DFT results

RPBE run on corundum-type Ti₂O₃ finished: rigidity modulus μ of the isotropic aggregate = 84.3 GPa, Young's modulus (isotropic average) = 221 GPa, polycrystalline Poisson's ratio ν = 0.312, C11 = 310 GPa, C12 = 138 GPa, C13 = 145 GPa; vs expt.: shear modulus 94.5 GPa, Poisson's ratio 0.303 (α-Al2O3 type, 300 K, Hill average of single-crystal constants, ultrasonic pulse)
BEEF-vdW run on CeSn₃ (space group #221) finished: rigidity modulus μ of the isotropic aggregate = 30.4 GPa, Young's modulus (isotropic average) = 76.6 GPa, polycrystalline Poisson's ratio ν = 0.258, C11 = 81.1 GPa, C12 = 38.6 GPa, C13 = 38.6 GPa; vs expt.: Young's modulus 69 GPa (nanoindentation), C11 81 GPa